First-principles data

Task: estimate the GGA-PBE result for a 2D form of CdF2.
Answer: frequency of the lowest Γ-point optical mode (negative values denote imaginary frequencies) 226.6 cm^-1

Task: estimate the GW (G₀W₀@PBE) result for InAlP2 [P3m1].
Answer: calculated minimum direct energy gap 2.196 eV
In experiments on Al0.5In0.5P (alloy, F-43m), the smallest direct gap is 2.69 eV (film, 5 K).